Simulation summary

Compound  Symmetry  System  Method  Remark  Result  observed
orthorhombic TiNbCu3Al  Amm2  -  r2SCAN meta-GGA  -  mean atomic volume 14.1 Å3/atom  -
monoclinic KTlS  P21/m  -  mBEEF  -  formation energy from the elements -0.86 eV atom⁻¹  -
tetragonal Fe2AlGe  P4/mmm  -  RPA@PBEsol  doubtful: it includes the strain energy of another functional's geometry  formation energy from the elements -0.12 eV atom⁻¹  -
orthorhombic MoPAs  Cmc21  -  MACE-MPA-0 (machine-learned potential)  -  G_VRH 91.65 GPa; polycrystalline Young's modulus (Hill) 228.9 GPa; polycrystalline Poisson's ratio ν (Hill average) 0.249; longitudinal wave velocity of the polycrystalline aggregate 6.177 km s⁻¹; v_t (polycrystal) 3.571 km s⁻¹; Debye temperature from elastic constants 472.9 K  -
rhombohedral K2TlAsI6  R3  -  r2SCAN meta-GGA  -  calculated minimum direct band gap 1.566 eV  -
trigonal InGa2Al3N6  P3m1  -  HSE06 hybrid DFT  -  calculated electronic band gap 2.61 eV  -
tetragonal BeAu2GeO4  I-4  -  r2SCAN meta-GGA  -  mean atomic volume 12.0 Å3/atom  -
CoMn2Ni  P4/mmm  on the lattice of CoPt2Ni  r2SCAN+SOC  -  density of states N(E) averaged over approximately E_F ± 0.2 eV 0.506 states/eV per atom; largest on-site spin moment 3.775 Bohr magnetons; max. abs. orbital moment on a single atom 0.060 Bohr magnetons  -
cubic HfAuAl  F-43m  -  DFT-LDA  -  electron effective mass m* 0.32 m_e  -
Sr3La2O5Te  P4/mmm  -  r2SCAN meta-GGA  -  mean atomic volume 22.4 Å3/atom  -
1T-HfS2  P-3m1  -0.75% uniaxial strain along [11-20]  DFT-LDA  -  calculated electronic band gap 0.86 eV  unstrained HfS2 (P-3m1): band gap = 2.02 eV (300 K, transmittance and thermoreflectance)
orthorhombic cobalt ditelluride (CoTe2)  Pnnm  -  DFT-LDA  -  mean atomic volume 20.8 Å3/atom  volume = 21.60 Å³/atom (diffraction)
Pt2Mo-type VNi2  Immm  -  r2SCAN meta-GGA  -  crystallographic density D_x 8.394 g/cm³; average nearest-neighbor distance 2.494 Å; a-axis length 2.500 Å; lattice parameter b 3.536 Å; unit cell dimension c 7.534 Å; ⟨d_NN⟩ (V site, 12-fold coordination) 2.506 Å  a = 2.559, b = 3.549, c = 7.641 Å (diffraction, on the paper's own axes)
Ge2Sn5Si  Cmm2  +3% biaxial strain in the (001) plane, other dimensions held  r2SCAN meta-GGA  -  density of states N(E) averaged over approximately E_F ± 0.2 eV 0.096 states/eV per atom; total energy per atom referenced to zero strain 18.73 meV per atom; ⟨σ_∥⟩ (tension positive) 2.969 GPa  -
Ba2IrAuN  P4/mmm  -  HSE06 hybrid DFT  -  calculated electronic band gap 0.00 eV  -
monoclinic Cs3KAg2P2  Pm  -  HSE06 hybrid DFT  -  mean atomic volume 34.2 Å3/atom  -